We ran DFT-PBEsol on O2Pb in Pnnm and found that its mean atomic volume is 14.2 Å3/atom. As measured, O2Pb (P42/mnm) has a volume of 13.88 Å³/atom (diffraction).